Within HSE06, tausonite (strontium titanium oxide) is found to have a theoretical band gap of 3.29 eV. In the lab, SrTiO3 (Pm-3m) shows a band gap of 3.1 eV (perovskite, indirect). orthorhombic Pt-Ni-Ag-Cu compound Pt₂NiAg₂Cu₇ (Pmmm) (at 16 GPa) was studied in r2SCAN (remark: doubtful: the average over energy may be far from the value at the Fermi level itself, and can even change the other way), where its DOS within ~0.4 eV of E_F equals 0.403 states/eV per atom. Within LDA, monoclinic Pt-Ni-Cd compound Pt₂NiCd (C2/m) (-0.5% biaxial strain in the (010) plane) is found to have a V/N of 14.4 Å3/atom. orthorhombic HfZrO₄ (hafnium zirconate) (Cmmm) (+1% uniaxial strain along [001]) was studied in PBE (remark: without LO-TO splitting), where its highest optical phonon frequency at Γ equals 761 1/cm. Within LDA, trigonal Ge₂Ga₂Te₅ (P3̄m1) (on the lattice of Ge2Sc2Te5) (remark: doubtful) is found to have a DOS within ~0.2 eV of E_F of 0.371 states/eV per atom. rhombohedral Al₂AsSb (R3m) was studied in PET-OMat-S+D3(BJ) (machine-learned potential), where its Voigt–Reuss–Hill shear modulus equals 31.60 GPa, its polycrystalline Young's modulus (Hill) equals 80.87 GPa, its elastic tensor component C11 equals 107.4 GPa, its elastic tensor component C12 equals 38.52 GPa, its elastic tensor component C13 equals 34.63 GPa and its elastic tensor component C33 equals 120.2 GPa. SnGe3 (R3m) (+2% uniaxial strain along [0001]) was studied in r²SCAN+D3(BJ), where its V/N equals 25.9 Å3/atom. hexagonal CaIn₂SbP (P6₃mc) was studied in MACE-MPA-0 (machine-learned potential), where its Voigt–Reuss–Hill shear modulus equals 19.51 GPa, its polycrystalline Young's modulus (Hill) equals 50.58 GPa, its elastic tensor component C11 equals 64.37 GPa, its elastic tensor component C12 equals 23.22 GPa, its elastic tensor component C13 equals 33.07 GPa and its elastic tensor component C33 equals 65.67 GPa. Within GLLB-SC, rhombohedral BiAlO₃ (bismuth aluminum oxide) (R3m) (remark: doubtful) is found to have a hole effective mass (harmonic mean over directions) of 1.121 m_0. trigonal SnSi₅Ge₆ (P3m1) was studied in GFN1-xTB (tight binding), where its V/N equals 23.9 Å3/atom. Within LDA, cubic MnPtSb (manganese platinum antimonide) (P4̄3m) (remark: doubtful: it includes the strain energy of another functional's geometry) is found to have a ΔH_f of 0.16 eV per atom. orthorhombic Ge₂SSe (Pmn2₁) was studied in GW (G₀W₀@PBE), where its theoretical minimum direct band gap equals 1.427 eV. Experimentally, Ge2SSe (alloy, Pnma) has a smallest direct gap of 1.38 eV (polarised absorption and photoreflectance). Within rSCAN, monoclinic YSc₄GaN₆ (yttrium scandium gallium nitride) (Cm) (remark: doubtful: it includes the strain energy of another functional's geometry) is found to have a ΔH_f of -1.78 eV per atom. α-quartz silicon dioxide (P3₂21) (at 4.5 GPa) was studied in LDA, where its theoretical band gap equals 6.10 eV. When SiO2 (quartz, P3121) at ambient pressure is measured, the band gap is 9.0 eV (approximate). rhombohedral CuCrAsI (R3m) was studied in PET-OMat-S (machine-learned potential), where its lowest optical phonon frequency at Γ (imaginary shown as negative) equals 44.11 1/cm. SrMg4Al (P-6m2) was studied in SevenNet-l3i5 (machine-learned potential), where its elastic tensor component C44 equals 10.22 GPa. A sheet of GaSe was studied in PET-OMat-S (machine-learned potential), where its mean 2D Young's modulus equals 63.53 N/m. Within PBE, Si2Bi2O (I4/mmm) (at 2 GPa) is found to have a volume change of -4.806 %. Fe2CoNi (Pmmm) (+1% biaxial strain in the (100) plane) was studied in PBE, where its total magnetic moment per atom equals 1.80 μB/atom. Within LDA, rhombohedral PdNi₃Si₄ (palladium nickel silicide) (R3) is found to have a DOS within ~0.2 eV of E_F of 0.358 states/eV per atom. Within revPBE, Ge7Si (Amm2) is found to have a V/N of 24.1 Å3/atom. Within LDA, trigonal Ge₂SbAsTe₅ (P3m1) (+0.75% biaxial strain in the (0001) plane) is found to have a theoretical minimum direct band gap of 0.299 eV. tetragonal Cu₂PbGeS₄ (I4̄) (+2.4% biaxial strain in the (001) plane) was studied in PBEsol (remark: without LO-TO splitting), where its highest optical phonon frequency at Γ equals 338 1/cm. Within GW (G₀W₀@PBE), CaCd2P2 (P-3m1) (at 3 GPa) is found to have a theoretical band gap of 1.59 eV. In experiments on CaCd2P2 (P-3m1) at ambient pressure, the band gap is 1.58 eV (powder, photoluminescence). hexagonal nickel monotelluride was studied in MACE-MPA-0 (machine-learned potential), where its V/N equals 18.7 Å3/atom. In the lab, NiTe (P63/mmc) shows a volume of 18.45 Å³/atom (diffraction). Within PBE, trigonal Zn₂SeTe (P3m1) is found to have a K_0 of 49 GPa. hexagonal HfZrN₂ (hafnium zirconium nitride) (P6̄m2) was studied in PBE, where its V/N equals 11.9 Å3/atom. Within PET-OMAD-S (machine-learned potential), orthorhombic Pb₃CdTe₄ (lead cadmium telluride) (Imma) (-0.8% biaxial strain in the (100) plane) is found to have a V/N of 31.4 Å3/atom. WRuN2 (P3m1) was studied in PBE, where its volumetric mass density equals 12.70 g/cm^3, its average nearest-neighbor distance equals 2.075 Å, its unit-cell edge length a equals 5.775 Å, its c lattice constant equals 5.669 Å and its mean distance d_avg of the 6 nearest atoms from the Ru site equals 2.209 Å. Within rigid-ion Morse (force field), geikielite (magnesium metatitanate) (R3̄) (-2% biaxial strain in the (0001) plane) is found to have a strain energy per atom of 10.95 meV/atom and a mean biaxial stress (tension positive) of -8.530 GPa. Within PBE+D3, rock salt zinc(II) oxide (Fm3̄m) is found to have a theoretical band gap of 0.70 eV. In the lab, ZnO (hexagonal) shows a band gap of 3.3 eV (298 K, direct, approximate). hexagonal InAlN₂ (indium aluminum nitride) (P6̄m2) was studied in PBE, where its electron effective mass equals 0.16 m_0.